{"formula": "Ag3CuIn(100) slab", "sg": "Pnma", "case": "slab thickness = 7.0 Å", "xc": "HSE06", "near-Fermi-level density of states (DOS, window half-width ≈ 0.2 eV) [states/eV per atom]": 0.270}
{"formula": "CsCo2P2(101) slab", "sg": "I4/mmm", "case": "slab thickness = 14.1 Å", "xc": "LDA", "remark": "doubtful: it includes the strain energy of another functional's geometry", "surface energy σ [J m⁻²]": 1.21}
{"formula": "V2MoMn", "sg": "P4/mmm", "case": "Re substituting for Mn, 1 in 8", "xc": "AM05", "remark": "doubtful: it includes the strain energy of another functional's geometry", "substitutional energy [eV]": -0.32}
{"formula": "VB3(11-20) slab", "sg": "R-3m", "case": "slab thickness = 7.3 Å", "xc": "LDA", "near-Fermi-level density of states (DOS, window half-width ≈ 0.2 eV) [states/eV per atom]": 0.328}
{"formula": "Ti3Zn2N(001) slab", "sg": "P4_132", "case": "slab thickness = 6.8 Å", "xc": "LDA", "near-Fermi-level density of states (DOS, window half-width ≈ 0.2 eV) [states/eV per atom]": 1.033}
{"formula": "Hf3Zr4TiN8", "sg": "Cm", "case": "neutral Zr-site vacancy (V_Zr) (site 3 of 4), 48-atom cell, chemical potentials of the pure elements", "xc": "PBEsol", "formation enthalpy [eV]": 3.26}
{"formula": "Cs2TiClBr5(100) slab", "sg": "I4mm", "case": "slab thickness = 11.2 Å", "xc": "HSE06", "electron affinity [eV]": 4.40}
{"formula": "Pt3Cu2In", "sg": "Cmmm", "case": "(010) surface, 18.1 Å film", "xc": "HSE06", "electron work function [eV]": 4.72}
{"formula": "Hf2FePtSb2", "sg": "I-42d", "xc": "PBEsol", "K0 [GPa]": 154}
{"formula": "TlCdSbCl6", "sg": "P312", "case": "neutral H interstitial, 27-atom cell", "xc": "HSE06", "computed HOMO-LUMO energy gap ΔEHL [eV]": 2.005, "net spin magnetisation per cell [μ_B]": 1, "maximum atom-resolved spin moment [μ_B]": 0.595}
{"formula": "CeAl", "sg": "Cmcm", "case": "(110) surface, 14.4 Å film", "xc": "PBEsol", "mean nearest-neighbor separation [Å]": 2.812, "slab thickness between the outermost nuclei [Å]": 12.90, "shortest nearest-neighbor distance [Å]": 2.595}
{"formula": "V2MoIr", "sg": "Fm-3m", "case": "W substitutional on vanadium (W_V), site fraction 1/16", "xc": "HSE06", "near-Fermi-level density of states (DOS, window half-width ≈ 0.4 eV) [states/eV per atom]": 0.774}
{"formula": "scheelite-type yttrium vanadate", "sg": "I4_1/a", "xc": "r2SCAN", "formation energy [eV/atom]": -3.28}
{"formula": "AgHgSI", "sg": "P212121", "xc": "PET-OMat-S (machine-learned potential)", "mean atomic volume [Å3/atom]": 31.6, "lab value": "AgHgSI (Pmma): volume 29.06 Å³/atom (diffraction)"}
{"formula": "Ag4CuIn", "sg": "Cm", "case": "neutral interstitial H atom (H_i), 36-atom host supercell", "xc": "r2SCAN+D3(BJ)", "near-Fermi-level density of states (DOS, window half-width ≈ 0.4 eV) [states/eV per atom]": 0.246}
{"formula": "Hf3MoRu2(110) slab", "sg": "P4/mmm", "case": "slab thickness = 6.8 Å", "xc": "MACE-MPA-0 (machine-learned potential)", "surface energy σ [J m⁻²]": 2.18}
{"formula": "Ag4Al3(100) slab", "sg": "C2/m", "case": "slab thickness = 11.0 Å", "xc": "HSE12s", "remark": "doubtful", "near-Fermi-level density of states (DOS, window half-width ≈ 0.2 eV) [states/eV per atom]": 0.378}
{"formula": "YAgS2", "case": "(001) film, ≈12-Å-thick layer with the outermost S substituted by Te, indices in the ordered crystal's lattice basis", "xc": "HISS", "valence band maximum below the vacuum level [eV]": 6.38}
{"formula": "Co4Pt5Ni(110) slab", "sg": "P4/mmm", "case": "slab thickness = 7.5 Å", "xc": "GAM", "remark": "doubtful: it includes the strain energy of another functional's geometry", "surface energy σ [J m⁻²]": 2.00}
{"formula": "Ga6PAs5(100) slab", "sg": "C2", "case": "slab thickness = 6.0 Å", "xc": "HSE06", "mean nearest-neighbor separation [Å]": 2.414, "slab thickness between the outermost nuclei [Å]": 4.449, "shortest nearest-neighbor distance [Å]": 2.376}
{"formula": "YTaO4 (yttrium orthotantalate)", "sg": "I4_1md", "case": "(110)-oriented surface, slab thickness = 12.2 Å", "xc": "rMS-RPBEl", "electron affinity [eV]": 2.97}
{"formula": "UHg2(10-11) slab", "sg": "P6/mmm", "case": "slab thickness = 9.8 Å", "xc": "MS-B86bl", "electron work function [eV]": 3.76}
{"formula": "SrHgPb(11-20) slab", "sg": "P6_3mc", "case": "slab thickness = 7.5 Å", "xc": "HSE06", "valence band maximum below the vacuum level [eV]": 3.81}
{"formula": "Mn3AuN", "sg": "Pm-3m", "xc": "HSE06", "remark": "not the ground state", "maximum atom-resolved spin moment [μ_B]": 3.665}
{"formula": "Hf2AlB6(10-10) slab", "sg": "P6/mmm", "case": "slab thickness = 18.5 Å", "xc": "mBEEF", "near-Fermi-level density of states (DOS, window half-width ≈ 0.2 eV) [states/eV per atom]": 0.243}
{"formula": "B4Si4Ge4As3P", "sg": "P2", "xc": "HSE06", "computed energy gap [eV]": 0.62}
{"formula": "HfZr2PtTe8", "sg": "P3m1", "case": "neutral Te-site vacancy (V_Te) (site 3 of 8), 36-atom host supercell", "xc": "LDA", "near-Fermi-level density of states (DOS, window half-width ≈ 0.4 eV) [states/eV per atom]": 0.429}
{"formula": "Ca8Ga2Si(110) slab", "sg": "C2/m", "case": "slab thickness = 9.9 Å", "xc": "WC", "computed energy gap [eV]": 0.00}
{"formula": "HfZr3SeTe7", "sg": "Pm", "case": "neutral Te-site vacancy (V_Te) (site 5 of 7), 24-atom cell, chemical potentials of the pure elements", "xc": "HSE06+D3(BJ)", "remark": "doubtful: it includes the strain energy of another functional's geometry", "formation enthalpy [eV]": 3.88}
{"formula": "Li2ScMnS4", "sg": "P2/m", "xc": "vdW-DF-cx", "near-Fermi-level density of states (DOS, window half-width ≈ 0.4 eV) [states/eV per atom]": 0.231, "spin polarization near the Fermi level [%]": 85.12, "maximum atom-resolved spin moment [μ_B]": 3.675}
{"formula": "palladinite (palladous oxide)", "case": "N substitutional on O (N_O), site fraction 1/16", "xc": "PBEsol", "computed HOMO-LUMO energy gap ΔEHL [eV]": 0.000}
{"formula": "Ga4Al3Sb7", "sg": "R3", "xc": "optB88-vdW", "computed width of the largest electronic gap close to EF [eV]": 0.492, "computed HOMO-LUMO energy gap ΔEHL [eV]": 0.492}